Computed values

- ScHfTi2Sb2 (I4mm): SevenNet-l3i5 (machine-learned potential) c44 38.51 GPa, isotropic Poisson ratio (VRH) 0.329, polycrystalline longitudinal sound velocity 4.496 km s⁻¹, transverse wave speed cT in a polycrystalline solid 2.268 km s⁻¹, Debye temperature derived from elastic moduli 275.6 K
- Ca3Mg4 (I4/mmm): MEAM (force field) (remark: doubtful: it relaxed to a cell whose proportions differ from the given one's by over 8%) c44 19.71 GPa, isotropic Poisson ratio (VRH) 0.277
- rhombohedral Li₂SrAg₂P₂ (#166): PET-MAD-S 1.6 (machine-learned potential) c44 25.91 GPa, isotropic Poisson ratio (VRH) 0.243, polycrystalline longitudinal sound velocity 4.587 km s⁻¹, transverse wave speed cT in a polycrystalline solid 2.673 km s⁻¹, Debye temperature derived from elastic moduli 333.6 K
- rhombohedral V₂AlC (#160): PET-MAD-S 1.6 (machine-learned potential) c44 133.8 GPa, isotropic Poisson ratio (VRH) 0.184, polycrystalline longitudinal sound velocity 8.187 km s⁻¹, transverse wave speed cT in a polycrystalline solid 5.095 km s⁻¹, Debye temperature derived from elastic moduli 733.2 K [experiment: V2AlC (211 MAX phase, P63/mmc): Poisson's ratio = 0.2, Debye temperature = 658 K (calorimetric); V2AlC (P63/mmc): longitudinal speed of sound = 7.989 km/s (polycrystal, ultrasonic speeds of sound), transverse speed of sound = 4.913 km/s (polycrystal, ultrasonic speeds of sound)]